formula & symmetry & system & method & result & observed \\
\hline
Fe2CoNi & Pmmm & - & DFT (LDA) & density of states within about 0.2 eV of the Fermi level 1.512 states/eV per atom; mean Fermi velocity 2.164 10⁵ m/s; spin polarisation near the Fermi level 12.08 %; largest spin moment on one atom 2.151 μB & - \\
hafnium diselenide (HfSe$_2$) & - & freestanding sheet & DFT (PBE) & ionization potential 5.6 eV & - \\
cubic zirconium dioxide (ZrO$_2$) & Fm$\bar{3}$m & at 16 GPa & optB88-vdW & calculated smallest direct gap 3.979 eV & ZrO2 (monoclinic, P21/c) at ambient pressure: smallest direct gap = 5.3 eV (electron energy loss spectroscopy) \\
tetragonal TiTaW$_2$Mo$_4$ & P4/mmm & +2.25% biaxial strain in the (001) plane, other dimensions held & DFT (PBEsol) & density of states within about 0.2 eV of the Fermi level 0.607 states/eV per atom; energy relative to the unstrained cell 27.98 meV/atom; mean in-plane stress, positive in tension 12.55 GPa & - \\
spinel cadmium chromium selenide & Fd$\bar{3}$m & +1% uniaxial strain along [111] & DFT (PBE) & volume 23 Å³ per atom & unstrained CdCr2Se4 (Fd-3m): volume = 22.12 Å³/atom (diffraction) \\
rhombohedral BiRuO$_3$ & R3c & +3% biaxial strain in the (0001) plane & DFT (PBEsol) & volume 12 Å³ per atom & - \\
Re2SSeTe2 & P3m1 & - & LAK & calculated band gap 0.0 eV & - \\
rhombohedral RbZn$_2$BO$_3$Cl$_2$ & R32 & - & AM05 & mean electron mass 0.49 electron masses & - \\
tetragonal Ba$_2$RuNbO$_6$ & P4/mmm & +3% uniaxial strain along [110] & DFT (r2SCAN) & volume 14 Å³ per atom & - \\
tetragonal Zr$_2$Ir & I4/mcm & +1% biaxial strain in the (001) plane & DFT (r2SCAN) & density of states within about 0.2 eV of the Fermi level 1.020 states/eV per atom; energy relative to the unstrained cell 3.908 meV/atom; mean in-plane stress, positive in tension 2.972 GPa & - \\
omeiite (OsAs2) & Pnnm & +1.5% biaxial strain in the (010) plane & MACE-MPA-0 (machine-learned potential) & volume 18 Å³ per atom & unstrained OsAs2 (Pnnm): volume = 16.66 Å³/atom (298 K, diffraction) \\
orthorhombic ordered Sn$_{0.25}$Si$_{0.75}$O$_2$ & Fmm2 & - & SCAN & calculated band gap 4.2 eV & - \\
w-BN & P63mc & -2.25% biaxial strain in the (0001) plane & GFN1-xTB (tight binding) & volume 6 Å³ per atom & unstrained BN (F-43m): volume = 5.91 Å³/atom (diffraction) \\
orthorhombic ordered Hg$_{0.4}$Zn$_{0.6}$Se$_{0.2}$Te$_{0.8}$ & Imm2 & +3% biaxial strain in the (001) plane & DFT (PBEsol) & volume 30 Å³ per atom & - \\
monoclinic CaV$_2$SiO$_6$ & C2 & - & PBE+U & net moment 0.4 μB per atom & - \\
NbMoN2 & P-6 & - & SevenNet-l3i5 (machine-learned potential) & bulk modulus 320 GPa & - \\